First-principles data

ordered Sn0.5Ge0.5O2 (Pmmm) by SevenNet-0+D3(BJ) (machine-learned potential) -> ΔHf -1.71 eV per atom
WC-type vanadium monocarbide, (11-20) surface plane, 8.4 Å thick by DFT-r2SCAN (remark: doubtful) -> vacuum work function 4.17 eV [measured: VC (Fm-3m): work function 3.85 eV (298 K)]
B20 MnSi (P213), (001) surface, 4.5 Å film by DFT-PBE -> DOS within ~0.2 eV of EF 0.643 states/eV per atom, spin polarisation in the vicinity of the Fermi level -20.77 %, largest local magnetic moment (spin contribution) 2.853 μ_B
PtSn2S3Se3 (Cm), isolated sheet, 1 ML by HSEsol (remark: doubtful) -> E_vac − E_VBM 6.29 eV
Ta2O5 (tantalum(V) oxide) (Cmmm), W incorporated on the Ta sublattice (W_Ta), x_W = 25% by DFT-PBE -> theoretical largest energy gap near the Fermi level 0.952 eV, theoretical ε(lowest unoccupied) − ε(highest occupied) 0.000 eV [measured: undoped Ta2O5 (phase not stated): band gap 3.9 eV]
MoSSe, Bi incorporated on the Mo sublattice (Bi_Mo) (next to 4 S and 2 Se) in a sheet, x_Bi = 8.33% by DFT-r2SCAN -> E_vac − E_VBM 5.58 eV
Hf3S4Se2 (C2/m) by PET-OMat-S+D3(BJ) (machine-learned potential) -> ΔHf -1.58 eV per atom
In3AlCo2Mn2 (Fmmm) by DFT-PBE -> mean In–neighbor distance (8 nearest neighbors) 2.731 Å
LaLuY2O6 (Pm) by DFT-PBEsol -> ΔHf -3.58 eV per atom
NiO (nickel monoxide) (Fm-3m), (001) surface plane, 6.3 Å thick by PET-OMat-S (machine-learned potential) (remark: not the ground state) -> surface energy per unit area 0.93 J/m2
In2NP (R3m), S incorporated on the N sublattice (S_N), 1 out of 7 by PET-MAD-S 1.6 (machine-learned potential) -> substitutional energy -2.09 eV
ThCr2Si2-type Co2BaAs2 by DFT-PBE -> mean atomic volume 20.0 Å³ per atom
scheelite-type yttrium orthoarsenate, (001) surface plane, 11.1 Å thick by HSE06@PBE -> CBM depth below vacuum 2.87 eV
BiSbSeTe2 (R3m), isolated sheet, 2 ML by HSE06@PBE (remark: doubtful) -> CBM depth below vacuum 4.26 eV
Ra (radium), (110)-oriented film, ~11 Å thick, outermost Ra replaced by Mo by DFT (LDA) -> DOS within ~0.2 eV of EF 7.251 states/eV per atom, largest local magnetic moment (spin contribution) 0.000 μ_B
VCrO3 (R32), Ni incorporated on the Cr sublattice (Ni_Cr), 1 out of 8 by DFT-PBE (remark: doubtful: the moment doesn't fit the electron count, so bands are partly filled on this k-mesh) -> M_tot per cell 1.137 μ_B, largest local magnetic moment (spin contribution) 2.183 μ_B
MoSeTe (P63mc), isolated sheet, 2 ML by DFT (LDA) -> cleavage energy Ecl 0.30 J/m2
Sb2S3 (antimony(III) sulfide) (R-3m), As incorporated on the S sublattice (As_S) (6-fold site), -0.5% (0001) epitaxial strain, dopant fraction 1/21 by PBE+D3(BJ) -> substitutional energy 1.33 eV
CdCl2 (cadmium(II) chloride) (R-3m), isolated sheet, 1 ML by SCAN -> CBM depth below vacuum 3.76 eV
ordered In0.6Ga0.4 (I4/mmm), Mg incorporated on the In sublattice (Mg_In) (12-fold site), 1 out of 15 by PET-OMAD-S (machine-learned potential) -> substitutional energy -0.19 eV
CrTi2N3 (Immm), (001) surface plane, 13.2 Å thick by PET-OMat-S (machine-learned potential) -> surface energy per unit area 2.35 J/m2
δ-tungsten mononitride, (11-20) surface plane, 10.0 Å thick by PW91 -> vacuum work function 4.53 eV [measured: WN (phase not stated): work function 5 eV]
ordered LiCl0.6Br0.4 (R-3m), (11-20) surface plane, 7.2 Å thick by DFT-HSE06 -> CBM depth below vacuum 1.44 eV
Al5P4As (R3m), neutral P vacancy (site 1 of 4), 30-atom cell, from the pure elements by revPBE (remark: doubtful: it includes the strain energy of another functional's geometry) -> E_form 3.90 eV
wurtzite ZnTe (P63mc), (10-10) surface, 14.8 Å film by HSE06@PBE -> CBM depth below vacuum 3.12 eV [measured: ZnTe (F-43m): electron affinity 3.5 eV (approximate value)]
Ga3Nb (I4/mmm), Mo incorporated on the Nb sublattice (Mo_Nb), x_Mo = 20% by DFT-PBEsol -> a-axis lattice constant 3.765 Å, cell length c 8.635 Å, mean distance between the dopant and its 12 nearest neighbours 2.786 Å, relative change in mean atomic volume -0.917 %
BN (P-6m2) by r²SCAN+rVV10 -> mean atomic volume 8.8 Å³ per atom [measured: BN (F-43m): volume 5.91 Å³/atom (diffraction)]
GaBiO3 (R32) by DFT-PBE -> mean atomic volume 13.4 Å³ per atom
WNbS4 (Pm), isolated sheet, 1 ML by PBE+D3(BJ) -> cleavage energy Ecl 0.61 J/m2
InSc5N6 (Cmmm), Ti incorporated on the Sc sublattice (Ti_Sc) (site 1 of 3), 1 out of 10 by mBJ -> theoretical largest energy gap near the Fermi level 0.881 eV, theoretical ε(lowest unoccupied) − ε(highest occupied) 0.000 eV
AlIn3PAs2Sb (Amm2) by DFT-PBEsol -> mean atomic volume 22.2 Å³ per atom
Sn3Sr2BaO9 (P-3m1) by DFT-r2SCAN -> ΔHf -2.49 eV per atom